{"compound": "B2 rhodium aluminide", "experimental value": "formation enthalpy -212.7 kJ/mol (powder, direct synthesis calorimetry)", "method": "PBEsol", "formation energy [eV per atom]": -1.09}
{"compound": "germanium monosulfide (GeS)", "system": "isolated sheet, ε_biax = -2% in plane", "method": "PBE", "energy relative to the unstrained cell [meV/atom]": 6.231, "mean in-plane stress, positive in tension [N/m]": -1.112}
{"compound": "Co3Pt3Cu6B5", "space_group": "P-62m", "method": "PBE", "net magnetic moment [μB per atom]": 0.00}
{"compound": "InCu₃Sr₂O₇", "space_group": "Pmmm", "system": "2 GPa", "method": "r2SCAN", "volume [Å³ per atom]": 12.0}
{"compound": "K₃ClI₂", "space_group": "P-3m1", "system": "+2.4% isotropic strain within the (11-20) plane", "method": "MACE-MPA-0 (machine-learned potential)", "volume [Å³ per atom]": 42.3}
{"compound": "AuPdGa2", "space_group": "Fm-3m", "method": "MACE-MPA-0 (machine-learned potential)", "remark": "without LO-TO splitting", "highest zone-center phonon frequency [cm⁻¹]": 133}
{"compound": "Pb₆Fe₆Nb", "space_group": "P6/mmm", "method": "SevenNet-0 (machine-learned potential)", "remark": "without LO-TO splitting", "highest zone-center phonon frequency [cm⁻¹]": 176}
{"compound": "cesium hexafluoronickelate(IV) (Cs₂NiF₆)", "space_group": "Fm-3m", "method": "PBE", "remark": "doubtful", "Poisson's ratio (Hill average)": 0.319, "transverse speed of sound in a polycrystal [km/s]": 1.308}
{"compound": "ZnHgS₂", "space_group": "P3m1", "system": "-3.6% isotropic strain within the (0001) plane", "method": "PET-OMat-S+D3(BJ) (machine-learned potential)", "energy relative to the unstrained cell [meV/atom]": 20.04, "mean in-plane stress, positive in tension [GPa]": -4.077}
{"compound": "Zr3Si3N8", "space_group": "P-6", "method": "PBEsol", "mean electron effective mass [electron masses]": 0.47}
{"compound": "SnGeO₄", "space_group": "Cmmm", "method": "MACE-MPA-0 (machine-learned potential)", "volume [Å³ per atom]": 11.1}
{"compound": "Al₂Mg₃N₄", "space_group": "C2/c", "method": "GLLB-SC", "hole mass (harmonic mean over directions) [m_e]": 0.800}
{"compound": "IrPtSi", "space_group": "F-43m", "method": "SevenNet-l3i5 (machine-learned potential)", "shear modulus (Hill average) [GPa]": 46.69, "Young's modulus (Hill average) [GPa]": 131.3, "elastic constant C11 [GPa]": 295.2, "elastic constant C12 [GPa]": 201.2, "elastic constant C44 [GPa]": 46.47, "Poisson's ratio (Hill average)": 0.406}
{"compound": "InNa₅S₄", "space_group": "P2₁/m", "method": "PBEsol", "calculated smallest direct gap [eV]": 1.976}
{"compound": "Cd₂SSe", "system": "isolated sheet", "method": "RPBE", "remark": "doubtful", "electron affinity [eV]": 4.19}
{"compound": "Ag₂NbBaSb₄", "space_group": "P4mm", "method": "PET-OMAD-S (machine-learned potential)", "volume [Å³ per atom]": 24.7}
{"compound": "SrCuOS", "space_group": "Pmmm", "system": "on the lattice of CaCuOS", "method": "PBEsol", "remark": "doubtful", "density of states within about 0.2 eV of the Fermi level [states/eV per atom]": 0.290}
{"compound": "GeSb2S4", "space_group": "R3m", "system": "+4.5% uniaxial strain along [11-20]", "method": "LDA", "volume [Å³ per atom]": 22.0}
{"compound": "MoW", "space_group": "P4/mmm", "system": "lattice fixed to that of WRu", "method": "PET-MAD-S 1.6 (machine-learned potential)", "remark": "without LO-TO splitting", "highest zone-center phonon frequency [cm⁻¹]": 256}
{"compound": "Al₂PAs", "space_group": "P-4m2", "method": "PET-OMAD-S+D3(BJ) (machine-learned potential)", "volume [Å³ per atom]": 21.1}
{"compound": "InLa₂", "space_group": "P6₃/mmc", "method": "LDA", "remark": "doubtful: it includes the strain energy of another functional's geometry", "formation energy [eV per atom]": -0.37}
{"compound": "SnSiC₂", "space_group": "P3m1", "system": "P3m1-ordered, unlike-pair fraction 38%", "method": "PBEsol", "calculated band gap [eV]": 1.25}
{"compound": "NbHf₃S₈", "space_group": "P2/m", "system": "+3% [010] uniaxial strain, lateral dimensions fixed", "method": "LDA", "calculated band gap [eV]": 0.00}
{"compound": "In₄CdAs₄S", "space_group": "R3m", "system": "+0.5% isotropic strain within the (10-10) plane", "method": "LDA", "energy relative to the unstrained cell [meV/atom]": 0.399, "mean in-plane stress, positive in tension [GPa]": 0.489}